Formula	Symmetry	System	experiment	Functional	Remark	Result
Au9HgSn2 intermetallic	C2	(100) surface plane, 13.1 Å film	-	DFT (r2SCAN)	-	workfunction 4.67 eV
3C-GaP	-	(110) surface plane, 17.3 Å film	ionisation energy 6.01 eV ((110) face)	DFT (PBEsol)	-	ionization energy 5.29 eV
AuPS4	I-4	Cd_Au, 1 in 4	-	DFT (r2SCAN)	-	computed widest band gap in the vicinity of the Fermi level 1.332 eV; computed HOMO-LUMO gap 0.000 eV
Rh2SiGe	Pmc21	(010) surface, 19.3 Å film	-	DFT-LDA	-	N(E) within ~0.2 eV of EF 0.351 states/eV per atom
alpha-hexacelsian (BaAl2Si2O8)	-	Sn_Si, 1 in 6	-	DFT (PBEsol)	-	computed widest band gap in the vicinity of the Fermi level 3.981 eV; computed HOMO-LUMO gap 3.981 eV
BiSeI	Pnma	neutral V_Bi, 24-atom cell	-	DFT-LDA	doubtful: the moment doesn't fit the electron count, so bands are partly filled on this k-mesh	total spin moment per cell 0.564 μ_B; highest spin moment of any atom 0.193 μ_B
GaVC2	P63mc	-	-	PET-MAD-S 1.6 (machine-learned potential)	-	modulus of rigidity (Hill average) 70.34 GPa; Young's modulus (Voigt–Reuss–Hill average) 185.7 GPa; elastic stiffness coefficient c11 290.7 GPa; elastic stiffness coefficient c12 136.2 GPa; elastic stiffness coefficient c13 112.4 GPa; elastic stiffness coefficient c33 253.6 GPa
tungsten iridium oxide (WIrO4)	P21/c	(001) surface plane, 5.2 Å film	-	DFT (PBE)	-	mean NN distance 1.888 Å; film thickness measured between the outermost atomic centers 3.844 Å; shortest interatomic distance d_min 1.824 Å
Ge3C	C2/m	Sb_Ge (4-fold site), 16.7% Sb	-	DFT (PBEsol)	-	N(E) within ~0.4 eV of EF 0.170 states/eV per atom
NiCu4 intermetallic	-	(001) slab, about 11 Å thick ({311} on the underlying cubic axes), with Al for the outermost Cu	-	WC	-	N(E) within ~0.2 eV of EF 0.443 states/eV per atom
GeSi3	P3m1	Al_Si (next to 1 Ge and 3 Si), 1 in 27	-	LAK	doubtful: it includes the strain energy of another functional's geometry	ΔE_sub 0.75 eV
RuCoGeSi	P21	(100) surface plane, 9.3 Å film	-	DFT (PBEsol)	-	surface formation energy 1.85 J m⁻²
δ-HfN	-	H_N, 1 in 16	-	optB88-vdW	doubtful: it includes the strain energy of another functional's geometry	ΔE_sub 3.50 eV
rock salt GaN	Fm-3m	(001) surface plane, 6.4 Å film	-	WC	-	surface formation energy 1.13 J m⁻²
Al3PAsSb	Cm	(010) surface plane, 4.1 Å film	-	DFT (r2SCAN)	-	ionization energy 5.80 eV
SrCaSTe	R3m	(11-20) surface plane, 8.8 Å film	-	DFT (PBE)	-	surface formation energy 0.60 J m⁻²
ZrTi3S4O4	Cm	-	-	SevenNet-0+D3(BJ) (machine-learned potential)	-	modulus of rigidity (Hill average) 15.10 GPa; Young's modulus (Voigt–Reuss–Hill average) 38.78 GPa; highest Gamma-point phonon wavenumber of the calculated cell 758.0 cm⁻¹; Hill-averaged Poisson ratio 0.284; speed of sound (longitudinal, polycrystalline) 3.973 km s⁻¹; transverse wave speed cT in a polycrystalline solid 2.183 km s⁻¹
HfZrCN	R3m	neutral Hf_i, 28-atom cell, from the pure elements	-	PET-OMat-S (machine-learned potential)	-	formation energy E_f 10.90 eV
Ta3Nb2Si3C2	Imm2	-	-	PET-MAD-S 1.6 (machine-learned potential)	-	highest Gamma-point phonon wavenumber of the calculated cell 653.8 cm⁻¹
alpha-cristobalite-like CO2	-	(100) surface plane, 6.1 Å film	-	DFT-LDA	-	electron affinity 4.41 eV
2H-SnS2	P-3m1	sheet, 4 layers	SnS2 (P-3m1): band gap 2.27 eV (monolayer)	HSE06@PBE	-	computed E_gap 2.36 eV
MoSi3C4	P3m1	-	-	DFT (PBEsol)	-	atomic volume 10.9 A^3/atom
Al2SiO5	Pnnm	Zn substituting for Al (6-fold site), 1 in 8	-	DFT (r2SCAN)	-	lattice parameter a 7.823 Å; b 7.935 Å; lattice parameter c 5.595 Å; mean dopant–neighbour distance over the 6 closest atoms 2.049 Å; lattice volume change on a per-atom basis 1.717 %
aluminum gallium arsenide (Al2GaAs3)	P3m1	(11-20) surface plane, 8.0 Å film	-	DFT (PBEsol)	-	surface formation energy 0.76 J m⁻²